Calculated properties

Cr₃FeAl₄ (space group P4/mmm, no. 123) by MACE-MPA-0 (machine-learned potential) (remark: not the ground state; without LO-TO splitting) → highest optical phonon frequency at Γ 293 cm^-1
RuSb₄ (space group C222₁, no. 20) by SevenNet-l3i5 (machine-learned potential) (remark: without LO-TO splitting) → highest optical phonon frequency at Γ 208 cm^-1
SrCdCr₂O₈ (space group I4̄m2, no. 119) by PET-OMAD-S (machine-learned potential) (remark: without LO-TO splitting) → highest optical phonon frequency at Γ 925 cm^-1
Mg₂Cd₃S₃Se₂ (space group R3m, no. 160) by PET-OMat-S (machine-learned potential) (remark: without LO-TO splitting) → highest optical phonon frequency at Γ 347 cm^-1
wurtzite ZnS (space group P63mc), -3% biaxial strain in the (11-20) plane by Stillinger-Weber (force field) (remark: without LO-TO splitting) → highest optical phonon frequency at Γ 482 cm^-1; vs measured: unstrained ZnS (F-43m): highest zone-centre phonon = 277 cm⁻¹ (Raman scattering at room temperature)
rhombohedral sulfur, at 1.5 GPa by DFT-LDA (remark: without LO-TO splitting) → highest optical phonon frequency at Γ 438 cm^-1; vs measured: S (R-3) at ambient pressure: highest zone-centre phonon = 471 cm⁻¹ (183 K, Raman)
Cd₃Be₂Se₄Te (space group Imm2, no. 44) by SevenNet-l3i5+D3(BJ) (machine-learned potential) (remark: without LO-TO splitting) → highest optical phonon frequency at Γ 522 cm^-1
CoPt₄Cu₃ (space group P3m1, no. 156) by EAM (force field) (remark: without LO-TO splitting) → highest optical phonon frequency at Γ 262 cm^-1
galena (PbS) (space group Fm-3m), +0.5% biaxial strain in the (110) plane by r2SCAN meta-GGA (remark: without LO-TO splitting) → highest optical phonon frequency at Γ 48 cm^-1; vs measured: unstrained PbS (Fm-3m): highest zone-centre phonon = 65 cm⁻¹ (at 300 K)
RhNiAl (space group P3m1, no. 156) by r2SCAN meta-GGA (remark: doubtful; without LO-TO splitting) → highest optical phonon frequency at Γ 374 cm^-1
BaAg2ZnSb (space group Imm2) by PET-MAD-S 1.6 (machine-learned potential) (remark: without LO-TO splitting) → highest optical phonon frequency at Γ 173 cm^-1
TiAu₆Pb (space group C2/m, no. 12) by PET-OMAD-S (machine-learned potential) (remark: without LO-TO splitting) → highest optical phonon frequency at Γ 200 cm^-1
LuSb₂O₄Cl (space group P4/mmm, no. 123) by MACE-MPA-0 (machine-learned potential) (remark: without LO-TO splitting) → highest optical phonon frequency at Γ 555 cm^-1
SrPdCuGe₂ (space group I4̄m2, no. 119) by MACE-MPA-0 (machine-learned potential) (remark: without LO-TO splitting) → highest optical phonon frequency at Γ 177 cm^-1
tribromofluoromethane (space group Pnma, no. 62) by r2SCAN+D3(BJ) (remark: without LO-TO splitting) → highest optical phonon frequency at Γ 1066 cm^-1
α-Ti₃Au by DFT (PBEsol) (remark: without LO-TO splitting) → highest optical phonon frequency at Γ 268 cm^-1